DFT results

DFT (PBE) run on CrSrBaO₃ (space group Imm2), at 3 GPa finished: electronic density of states near the Fermi level (within about 0.2 eV) = 0.303 states/eV per atom, degree of spin polarisation around E_F = 55.25 %, maximum local spin moment = 2.774 μ_B
MACE-MPA-0 (machine-learned potential) run on AgNaClBr (space group R3m), +1% biaxial strain in the (0001) plane finished: cell volume per atom = 25.0 Å3/atom
DFT (PBE) run on Cu₂LuLaO₄ (space group C2/m) finished: average of the 6 shortest interatomic distances from the Lu site = 2.258 Å
rSCAN run on HgGeAsBi (space group R3m) finished: electronic density of states near the Fermi level (within about 0.2 eV) = 0.540 states/eV per atom, mean Fermi velocity ⟨v_F⟩ = 3.555 10⁵ m/s
DFT (PBEsol) run on Ge₂ZrNbO₆ (space group Pmm2), at 3 GPa finished: cell volume per atom = 13.1 Å3/atom
B3LYP run on 2H-CuScO₂, +2.4% biaxial strain in the (10-10) plane, other dimensions held finished: calculated direct gap E_g,dir = 4.132 eV [measured: unstrained CuScO2 (3-layer polytype, R-3m): optical gap = 3.88 eV (powder, UV-vis absorption spectra)]
PBEsol+D3 run on CdTe, +2% biaxial strain in the (111) plane (remark: without LO-TO splitting) finished: highest Γ-point phonon frequency = 144 1/cm [measured: unstrained CdTe (F-43m): highest zone-centre phonon = 141 cm⁻¹ (Raman scattering)]
SCAN run on BiCs₃ (space group Fm3̄m), on the lattice of Rb3Bi finished: calculated bandgap = 1.09 eV [measured: unstrained BiCs3 (β, Fm-3m): band gap = 0.55 eV]
DFT (PBE) run on ScLuAl2O6 (space group I-42m) (remark: doubtful: it includes the strain energy of another functional's geometry) finished: ΔH_f = -3.12 eV per atom
DFT (PBEsol) run on Cd₅S₂Se₂Te (space group I4̄m2) finished: cell volume per atom = 28.0 Å3/atom
PET-MAD-S 1.6+D3(BJ) (machine-learned potential) run on zinc blende Sn₀.₅Si₀.₅, -4.5% biaxial strain in the (111) plane, other dimensions held finished: wavenumber of the lowest-lying optical phonon at the Brillouin zone centre (negative if imaginary) = 381.8 1/cm
DFT (PBEsol) run on AlIn₂ScO₆ (space group R3), +1% uniaxial strain along [0001] (remark: doubtful) finished: hole conductivity effective mass (directional harmonic mean) = 2.271 m0
BLYP run on SiC (space group R3m), at 9 GPa finished: electronic density of states near the Fermi level (within about 0.2 eV) = 0.138 states/eV per atom
PBEsol+U run on NbBiPb₂O₆ (space group P4/mmm) finished: DOS at E_F = 0.210 states/eV per atom
revTPSS run on ordered Sn₀.₅Ge₀.₂₅Si₀.₂₅ (space group Pmm2), -2.25% uniaxial strain along [100] (remark: doubtful) finished: electronic density of states near the Fermi level (within about 0.2 eV) = 0.088 states/eV per atom
MACE-MPA-0+D3(BJ) (machine-learned potential) run on ZnCdMgTe₃ (space group P3m1) finished: bulk modulus K = 44 GPa
DFT (PBEsol) run on Cu₃CdO₄ (space group Pm3̄m) finished: wavenumber of the lowest-lying optical phonon at the Brillouin zone centre (negative if imaginary) = 83.39 1/cm
DFT (PBEsol) run on GaInPSb (space group Pmm2), +2.4% biaxial strain in the (100) plane finished: E_strain = 11.33 meV atom⁻¹, average of the two in-plane principal stresses (tension taken as positive) = 2.625 GPa
Stillinger-Weber (force field) run on ordered HgS₀.₅Te₀.₅ (space group R3m), -0.75% uniaxial strain along [11-20] finished: E_strain = 0.213 meV atom⁻¹, uniaxial stress (tension positive) = -0.298 GPa
GW (G₀W₀@PBE) run on SrAl2TiO6 (space group I-42m) finished: calculated direct gap E_g,dir = 3.112 eV
MACE-MPA-0 (machine-learned potential) run on GaAl2 (space group P-3m1), +3% shear strain between [1-100] and [0001] finished: E_strain = -0.855 meV atom⁻¹, tangential stress = -0.146 GPa
MACE-MPA-0 (machine-learned potential) run on Ag₆AuPd (space group P4/mmm), -2.4% biaxial strain in the (001) plane finished: E_strain = 6.552 meV atom⁻¹, average of the two in-plane principal stresses (tension taken as positive) = -2.669 GPa
DFT (PBEsol) run on In₄La₃Cl (space group I4/mcm), -3% biaxial strain in the (100) plane finished: cell volume per atom = 25.9 Å3/atom
DFT (PBEsol) run on NiClI, freestanding sheet, +2.4% biaxial strain in its plane (remark: doubtful) finished: E_vac − E_CBM = 4.83 eV
hybrid DFT (HSE06) run on WMoS2Te2, sheet finished: calculated direct gap E_g,dir = 1.881 eV
DFT (LDA) run on ZrTaGe₂ (space group Cmmm), at 5 GPa finished: electronic density of states near the Fermi level (within about 0.2 eV) = 0.435 states/eV per atom, mean Fermi velocity ⟨v_F⟩ = 5.320 10⁵ m/s
DFT (PBEsol) run on Ta₃Si₅ (space group P4/mmm) finished: electronic density of states near the Fermi level (within about 0.2 eV) = 0.769 states/eV per atom
MEAM (force field) run on Co2Ni5Al7 (space group P2/m) finished: bulk modulus K = 158 GPa
DFT (PBE) run on ordered W₀.₅Mo₀.₅O₃ (space group Cmm2) (remark: doubtful) finished: electron effective mass = 0.43 m0
MACE-MPA-0 (machine-learned potential) run on InAl5N5Sb (space group P3m1) finished: bulk modulus K = 107 GPa
rev-vdW-DF2 run on NbZrHf₂Se₈ (space group P3̄m1) finished: electronic density of states near the Fermi level (within about 0.4 eV) = 0.273 states/eV per atom
DFT (PBEsol) run on wurtzite GaAs (space group P6₃mc) finished: cell volume per atom = 22.7 Å3/atom [measured: GaAs (F-43m): volume = 22.59 Å³/atom (diffraction)]